Calculated properties

Calculations on cubic antiperovskite BiSr3N with hybrid DFT (HSE06) yield a computed E_gap of 0.92 eV. In experiments on it, the band gap is 0.89 eV (powder, diffuse reflectance).